Calculated properties

formula & space group & case & functional & remark & result & lab value \\
\hline
Cd₄OS₃ & Pmn2₁, no. 31 & +1.5% uniaxial strain along [100] & LC-ωPBE & - & computed smallest valence-to-conduction band gap at the same k-point 6.745 eV & - \\
magnesium lanthanum germanide (Mg₃La₄Ge) & P4/mmm, no. 123 & +0.5% biaxial strain in the (110) plane & MS-B86bl & - & density of states within about 0.2 eV of the Fermi energy 0.950 states/eV per atom & - \\
RuPtAl2 & Cmcm & - & PBEsol+DMFT & - & computed energy band gap 0.00 eV & - \\
Sb2Se2S & R3m & - & hybrid DFT (HSE06) & - & computed energy band gap 0.54 eV & Sb2Se2S (alloy, Pnma): band gap 1.25 eV (nanostructure, optical absorption) \\
scandium titanium tin nitride (Sc₃TiSn₂N₂) & P3m1, no. 156 & +1.6% biaxial strain in the (0001) plane & r²SCAN+D3(BJ)-ATM & - & atomic volume 16.4 Å3/atom & - \\
ZrCu₂Sn intermetallic & P6₃/mmc, no. 194 & -1.2% biaxial strain in the (0001) plane & DFT (r2SCAN) & - & unit-cell parameter a 4.245 Å; c 8.527 Å; ρ_calc 8.412 g/cm3; average nearest-neighbor distance 2.587 Å; shortest bond length from Cu to its first coordination sphere 2.497 Å; longest Cu–X distance (X = first-shell neighbor) 3.021 Å & - \\
iron nickel silicide (Fe₂NiSi) & P4/mmm, no. 123 & - & DFT (r2SCAN) & - & E_f -0.27 eV/atom & - \\
manganese selenide (Mn₃Se₄) & P6₃/m, no. 176 & spins alternating (0001) planes & DFT (PBEsol) & - & magnetization M 0.00 μB per atom & - \\
C15 HfNi2 & Fd-3m & - & DFT (r2SCAN) & - & atomic volume 13.4 Å3/atom & volume 13.72 Å³/atom (diffraction) \\
tin manganese telluride (Sn₂MnTe₄) & C2/m, no. 12 & spins parallel & DFT-LDA & - & computed energy band gap 0.00 eV & - \\
aluminum sulfide (Al₃S₄) & C2/m, no. 12 & - & DFT-LDA & - & density of states within about 0.2 eV of the Fermi energy 0.182 states/eV per atom & - \\
palladium fluoride (PdF₂) & Pa3̄, no. 205 & - & PBEsol+DMFT & - & largest long-lived d-shell local moment in the paramagnetic state 1.854 μ_B; largest equal-time local magnetic moment of any d shell 1.893 μ_B & - \\
Fe3Al & Fm-3m & +1.5% uniaxial strain along [110], other dimensions held & PBEsol+SOC & - & magnetization M 1.47 μB per atom & unstrained Fe3Al (Fm-3m): saturation moment per atom 1.3 μB \\
W₂Mo₂NbCrC₆ & Cm, no. 8 & -3.6% biaxial strain in the (001) plane & DFT (PBEsol) & - & density of states within about 0.4 eV of the Fermi energy 0.327 states/eV per atom; ΔE vs. the undeformed cell 68.00 meV/atom; mean biaxial stress (tension positive) -31.73 GPa & - \\
La₅As₄Sb & I4/mmm, no. 139 & -0.75% biaxial strain in the (001) plane & hybrid DFT (HSE06) & - & computed energy band gap 0.00 eV & - \\
Pb2MgNSb & P4/mmm & - & hybrid DFT (HSE06) & - & computed energy band gap 0.00 eV & - \\
Fe5Co6In & Immm & -1.6% biaxial strain in the (001) plane & hybrid DFT (HSE06) & - & magnetization M 2.08 μB per atom & - \\
In2S3 & R-3c & - & DFT-LDA & doubtful: the gap is so narrow that the bands may be inverted & effective mass of electrons 0.06 mₑ & - \\
lead titanium tin oxide (PbTi₂SnO₆) & Fm3̄m, no. 225 & at 8 GPa & DFT (r2SCAN) & - & computed smallest valence-to-conduction band gap at the same k-point 1.490 eV & - \\
Pb₇SSe₅Te & R3m, no. 160 & - & DFT (r2SCAN) & - & unit-cell parameter a 4.385 Å; c 75.12 Å; ρ_calc 7.986 g/cm3; average nearest-neighbor distance 3.083 Å & - \\
SnV₂Te₃Se₃ & P3m1, no. 156 & - & r²SCAN+D3(BJ) & doubtful: it includes the strain energy of another functional's geometry & E_f -0.44 eV/atom & - \\
NbCo₂ intermetallic & P6₃/mmc, no. 194 & +0.8% biaxial strain in the (0001) plane & PET-OMat-S (machine-learned potential) & - & atomic volume 12.8 Å3/atom & unstrained NbCo2 (Fd-3m): volume 12.95 Å³/atom (diffraction) \\
Sr6Al2O & Fm-3m & - & MACE-MPA-0 (machine-learned potential) & - & bulk modulus K 25 GPa & - \\
TiW2Cu & P4mm & - & vdW-DF3-opt2 & - & atomic volume 14.8 Å3/atom & - \\
Ru3Cu4Co & Amm2 & - & SevenNet-l3i5 (machine-learned potential) & - & atomic volume 12.8 Å3/atom & - \\
C₂₀H₁₀N₂ & P1̄, no. 2 & at 4 GPa & PET-OMat-S+D3(BJ) (machine-learned potential) & - & atomic volume 8.4 Å3/atom & C20H10N2 (P-1) at ambient pressure: volume 10.24 Å³/atom (100 K, diffraction) \\
Ru₃NiCo₃ intermetallic & R3m, no. 160 & - & PET-OMat-S (machine-learned potential) & without LO-TO splitting & top zone-centre optical mode 251 cm-1 & - \\
Ba₂LiAg₃Sn₄ intermetallic & P4̄m2, no. 115 & - & DFT (PBEsol) & - & E_f -0.45 eV/atom & - \\
cobalt boride (Co₂B) & I4/mcm, no. 140 & no spin & N12 & - & atomic volume 8.5 Å3/atom & Co2B (I4/mcm): volume 8.85 Å³/atom (diffraction) \\
scandium indium nitride (ScInN₂) & P3m1, no. 156 & -3.6% uniaxial strain along [0001], other dimensions held & DFT (r2SCAN) & - & direction-averaged hole mass mh (harmonic mean) 0.612 mₑ; stress along the uniaxial loading direction (positive for tension) -3.537 GPa & - \\
niobium titanium oxide (Nb₂TiO₆) & C2/c, no. 15 & - & DFT (r2SCAN) & - & average of the 4 shortest interatomic distances from the Ti site 1.959 Å & - \\
FeRh₄ZnCd₂ intermetallic & P4/mmm, no. 123 & - & DFT (PBEsol) & not the ground state & atomic volume 14.6 Å3/atom & - \\